According to LAK, the potassium indium sulfide KInS₂ in C2/c has a lattice constant a of 11.158 Å, a lattice constant b of 11.155 Å, a lattice constant c of 14.995 Å and a cell angle β of 100.79 degrees.
At the PBEsol-1/2 level, orthorhombic ZrSrO₃ in Pnma (based on the r2SCAN crystal structure) shows a calculated band gap of 5.86 eV.
According to HSE06+D3, tetragonal CuKF₃ in I4/mcm has a lattice constant a of 5.835 Å and a lattice constant c of 7.798 Å. In experiments on it, a = 5.855, c = 7.846 Å (tetragonal perovskite, 295 K).
According to r2SCAN+rVV10, half-Heusler CoHfSb in F4̄3m has an energy of formation of -0.71 eV/atom.
At the revTPSS level, wurtzite CdS in P6₃mc (remark: without LO-TO splitting) shows a top optical phonon of 285 cm-1. In experiments on CdS (F-43m), the highest zone-centre phonon is 246 cm⁻¹ (film, 4.1 nm, 100 K, in situ resonant Raman).
At the r2SCANh level, LaVO4 in P21/c shows an energy of formation of -3.30 eV/atom.
According to HSE06, pyrite-type SiP2 in Pa-3 has an energy of formation of -0.15 eV/atom.
According to MS2, A15 PbNb₃ has a volume of 18.9 Å³/atom. Measurements on it find a volume of 18.30 Å³/atom (diffraction).
At the HSE06+D3 level, eskolaite (Cr₂O₃) shows an isotropic shear modulus of 128 GPa, an isotropic Young's modulus of 327 GPa, an isotropic Poisson's ratio of 0.281, an elastic constant C11 of 394 GPa, an elastic constant C12 of 165 GPa and an elastic constant C13 of 185 GPa. In the lab, it shows a shear modulus of 129 GPa, a Young's modulus of 276 GPa (probably elevated), a Poisson's ratio of 0.266 (isotropic average of measured elastic constants), a C11 of 374 GPa (single crystal), a C12 of 148 GPa (single crystal) and a C13 of 175 GPa (eskolaite, 298 K).
At the HSE06+D3 level, spinel CdCr2S4 in Fd-3m (remark: D3 may have made this false) shows a net moment of 0.86 μB/atom. Experimentally, it has a saturation moment per atom of 0.843 μB (spinel).
At the SCAN level, A15 AlNb₃ in Pm3̄n shows a lattice constant a of 5.173 Å. In the lab, AlNb3 (Pm-3n) shows a = 5.187 Å (Cr3Si type, as cast).
At the B3LYP level, fergusonite NbLaO₄ in C2/c shows a calculated band gap of 6.11 eV. In experiments on it, the band gap is 4.35 eV (monoclinic fergusonite, powder, UV-vis diffuse reflectance).
According to LDA, Magnéli phase V₄O₇ has an energy of formation of -2.68 eV/atom. In the lab, it shows a formation enthalpy of -2.5 eV/atom (298 K).
According to r2SCAN0, gahnite (Al₂ZnO₄) (based on the r2SCAN crystal structure) has a calculated least direct gap of 7.18 eV.
According to vdW-DF3-opt2, LaAu intermetallic in Pnma has a lattice constant a of 7.530 Å, a lattice constant b of 4.851 Å and a lattice constant c of 5.920 Å. As measured, LaAu (Pnma) has a = 7.605 Å (single crystal, 295 K, single-crystal X-ray diffraction, on the paper's own axes).
At the r2SCAN+D4 level, the cesium chromium oxide Cs₂CrO₄ in Pnma shows a lattice constant a of 8.413 Å, a lattice constant b of 6.268 Å and a lattice constant c of 11.165 Å. Measurements on it find a = 8.363, b = 6.226, c = 11.135 Å (diffraction, on the paper's own axes).